At the TPSS level, Sc$_4$NO$_3$ (Pm-3m) shows an average volume per atom of 11.2 Å^3/atom.
At the LDA level, Pb$_2$SiGeC$_2$ (P3m1) shows an average volume per atom of 18.0 Å^3/atom.
At the PBEsol level, SrYAuSeTe$_2$ (Cmcm) shows an average volume per atom of 27.3 Å^3/atom.
According to rMS-RPBEl, K$_2$CdGeS$_4$ (I-4) has an average volume per atom of 29.4 Å^3/atom.
At the r2SCAN+D3(BJ) level, GaBiSe (P2$_1$/m) shows an average volume per atom of 29.7 Å^3/atom.
According to r2SCAN, Rb$_2$ZnSnTe$_4$ (I-42m) has an average volume per atom of 36.0 Å^3/atom.
According to HSE06, InGa$_3$P$_2$Sb$_2$ (P-4m2) has an average volume per atom of 25.8 Å^3/atom.
At the r2SCAN level, Zr$_2$VMo$_2$ (R-3m) shows an average volume per atom of 17.5 Å^3/atom.
According to HSE06, HfPt2Cu (P4/mmm) has an average volume per atom of 15.6 Å^3/atom.
According to r2SCAN, Mg$_2$SeTe (P3m1) (pressure: 1.5 GPa) has an average volume per atom of 28.8 Å^3/atom.
At the PBEsol level, monoclinic HfMo$_2$O$_8$ (C2/c) (+1% (001) biaxial strain) shows an average volume per atom of 13.0 Å^3/atom.
At the r2SCAN-L level, LaRh2PtB (P4/mmm) shows an average volume per atom of 16.1 Å^3/atom.
At the HSE06 level, Ca2Mn3AgGe4 (C222) shows an average volume per atom of 20.5 Å^3/atom.
At the PBEsol level, Mn$_2$CoAl (F-43m) (+0.5% [001] uniaxial strain) (remark: doubtful) shows an average volume per atom of 11.3 Å^3/atom.
According to r2SCAN, InGaAlP$_3$ (P6$_3$mc) has an average volume per atom of 22.1 Å^3/atom.
At the r2SCAN level, CeSeH (P6$_3$/mmc) shows an average volume per atom of 18.9 Å^3/atom.
According to PBEsol, GaAl4As4Sb (Imm2) has an average volume per atom of 24.1 Å^3/atom.
At the PET-MAD-S 1.6 (machine-learned potential) level, In$_3$P$_2$As (P-3m1) shows an average volume per atom of 21.5 Å^3/atom.
According to PBEsol, scheelite HfGeO$_4$ (-1.2% (001) biaxial strain) has an average volume per atom of 10.1 Å^3/atom. Experiment gives unstrained HfGeO4 (I41/a) a volume of 10.34 Å³/atom (diffraction).
At the PET-MAD-S 1.6 (machine-learned potential) level, BaAuSeF (P4/nmm) shows an average volume per atom of 22.4 Å^3/atom.
At the PBEsol level, Ga$_5$P$_2$As$_2$Sb (R3m) (pressure: 6 GPa) shows an average volume per atom of 21.1 Å^3/atom.
According to PET-OMAD-S (machine-learned potential), AuAlS$_2$ (C2) has an average volume per atom of 21.6 Å^3/atom.
According to r2SCAN, Ti$_2$NbMo$_3$ (Pm) has an average volume per atom of 16.2 Å^3/atom.
According to HSE06, BeCu2GeSe3S (Cm) has an average volume per atom of 19.6 Å^3/atom.
According to r2SCAN, Sr$_6$SnO$_8$ (Fm-3m) has an average volume per atom of 17.4 Å^3/atom.
According to r2SCAN, MgRhCuGa (Pmmm) has an average volume per atom of 13.9 Å^3/atom.
At the r2SCAN level, MnPd (Cmmm) (remark: not the ground state) shows an average volume per atom of 15.1 Å^3/atom. When MnPd (P4/mmm) is measured, the volume is 14.84 Å³/atom (diffraction).
According to r2SCAN, ferroelectric LiNbO3 (R3c) (-2% biaxial strain in the (0001) plane) has an average volume per atom of 10.3 Å^3/atom. When unstrained LiNbO3 (R3c) is measured, the volume is 10.63 Å³/atom (293 K, diffraction).
According to PBEsol, VWPd$_2$ (Cmmm) has an average volume per atom of 14.3 Å^3/atom.
At the PET-MAD-S 1.6 (machine-learned potential) level, La$_2$Zn$_2$AsSbO$_2$ (P4mm) shows an average volume per atom of 20.2 Å^3/atom.
According to HSE06, MgCd$_3$In$_2$Bi$_2$ (Fmmm) has an average volume per atom of 26.1 Å^3/atom.
At the SevenNet-0 (machine-learned potential) level, La$_6$As$_3$P (Cm) shows an average volume per atom of 32.6 Å^3/atom.